Computed values

hexagonal WLa3O6Cl3 (space group No. 176) by DD-r²SCANH with spin-orbit coupling -> calculated band gap 5.36 eV [lab value: optical gap 3.84 eV (powder, diffuse reflectance)]
KSbF6 (space group R-3) by hybrid DFT (HSE06) -> calculated band gap 7.67 eV